| Formula | Symmetry | Case | Theory | Remark | Work function [eV] | experiment |
|---|---|---|---|---|---|---|
| VSe2 | P-3m1 | sheet, number of layers: 2 | PBE+D3(BJ) | not the ground state | 4.99 | VSe2 (P-3m1): work function 5 eV (film, 1 layer, 300 K, synchrotron photoemission) |
| FeB-type TiSi | Pnma | (001) facet, slab thickness = 5.0 Å | DFT (PBEsol) | - | 4.36 | - |
| C40 VSi2 | P6422 | (0001) facet, slab thickness = 8.5 Å | r2SCAN meta-GGA | - | 4.09 | VSi2 (P6222): work function 3.2 eV (298 K) |
| NbTaAsP | Imm2 | (100) facet, slab thickness = 6.7 Å | optB88-vdW | - | 5.00 | - |